Simulation summary

Within PBEsol, V5Ge [Cmmm] (+1.5% biaxial strain in the (100) plane) is found to have a DOS within ~0.2 eV of EF of 0.958 states/eV per atom, a strain-induced change in total energy of 4.520 meV/atom and an average in-plane stress (tensile positive) of 3.467 GPa.

Ru4VGe3 [I4/mmm] was studied in SCAN, where its DOS within ~0.2 eV of EF equals 0.286 states/eV per atom and its largest on-site spin moment equals 0.932 μ_B.

In the lab, GaMn3 (I4/mmm) shows an ordered moment of 2 μB (powder, for Mn, neutron diffraction). Within LDA, cubic GaMn3 [Fm-3m] is found to have a DOS within ~0.2 eV of EF of 1.162 states/eV per atom, an average vF of 1.662 10⁵ m/s, a DOS spin polarization near EF of 81.67 % and a largest on-site spin moment of 1.968 μ_B.

Ni7VGe2 [I4/mmm] (4 GPa) was studied in AM05, where its DOS within ~0.2 eV of EF equals 0.417 states/eV per atom.

Within WC, a 2D sheet of GeSeTe (under an in-plane biaxial strain of +0.5%) is found to have a DOS within ~0.2 eV of EF of 0.503 states/eV per atom.

WHf6Si [Pm-3] was studied in PBEsol, where its DOS within ~0.2 eV of EF equals 1.457 states/eV per atom.

Within optB88-vdW, Al5Cu3 [C2/m] (8 GPa) is found to have a DOS within ~0.2 eV of EF of 0.310 states/eV per atom.

Pt2PdCo3 [P3m1] was studied in WC, where its DOS within ~0.2 eV of EF equals 0.994 states/eV per atom, its DOS spin polarization near EF equals -61.14 % and its largest on-site spin moment equals 1.983 μ_B.

Within MS-B86bl, CrW3B4 [Imm2] (under uniaxial strain of +0.75% in the [100] direction) is found to have a DOS within ~0.2 eV of EF of 0.400 states/eV per atom.

AlB2-type plutonium diboride (+3% axial strain along [0001] at fixed cross-section) was studied in r²SCAN (remark: not the ground state), where its DOS within ~0.2 eV of EF equals 1.041 states/eV per atom, its average vF equals 2.372 10⁵ m/s, its DOS spin polarization near EF equals 52.50 %, its largest on-site spin moment equals 4.270 μ_B, its strain-induced change in total energy equals 10.21 meV/atom and its uniaxial stress (tension positive) equals 8.806 GPa.

GeC [P-6m2] was studied in LDA, where its DOS within ~0.2 eV of EF equals 0.365 states/eV per atom and its average vF equals 10.27 10⁵ m/s.

Hg3Pt3La2 [Amm2] ((001) in-plane biaxial strain of -2.4%) was studied in LDA, where its DOS within ~0.2 eV of EF equals 0.497 states/eV per atom.

Al3Ir2 [I4/mmm] was studied in r²SCAN, where its DOS within ~0.2 eV of EF equals 0.592 states/eV per atom.

NiAs-type niobium(II) sulfide (7.5 GPa) was studied in MVS, where its DOS within ~0.2 eV of EF equals 0.640 states/eV per atom and its average vF equals 5.435 10⁵ m/s.

Within r²SCAN, NiCu2Fe5 [R-3m] (same cell size and shape as Ru5Cu2Ni) is found to have a DOS within ~0.2 eV of EF of 0.780 states/eV per atom, a DOS spin polarization near EF of -62.28 % and a largest on-site spin moment of 3.146 μ_B.

Within optB88-vdW, Ag2Ge3 [P63/mmc] is found to have a DOS within ~0.2 eV of EF of 0.446 states/eV per atom.

Within HSE06, InB2NSb2 [P3m1] is found to have a DOS within ~0.2 eV of EF of 0.056 states/eV per atom, a VRH shear modulus G of 67.89 GPa, a VRH-averaged elastic modulus E of 167.3 GPa, an elastic constant C11 of 215.2 GPa, an elastic constant C12 of 57.75 GPa and an elastic constant C13 of 38.45 GPa.

Pb3Cu2O5 [Immm] was studied in PBEsol, where its DOS within ~0.2 eV of EF equals 0.261 states/eV per atom.

WV3Ta2 [R-3m] was studied in PBEsol (remark: doubtful: the average over energy may be far from the value at the Fermi level itself, and can even change the other way), where its DOS within ~0.2 eV of EF equals 0.583 states/eV per atom.

Zn3Ge [P63/mmc] was studied in MVS, where its DOS within ~0.2 eV of EF equals 0.313 states/eV per atom.

Ni2YSb [P63/mmc] was studied in HSE06, where its DOS within ~0.2 eV of EF equals 0.474 states/eV per atom.

Within LDA, Ga3IrCe [I4mm] is found to have a DOS within ~0.2 eV of EF of 1.132 states/eV per atom.

Within LDA, Al2MoTi3 [Cmmm] is found to have a DOS within ~0.2 eV of EF of 0.474 states/eV per atom.

CuCoSr2P2 [P-6m2] was studied in LDA, where its DOS within ~0.2 eV of EF equals 0.665 states/eV per atom.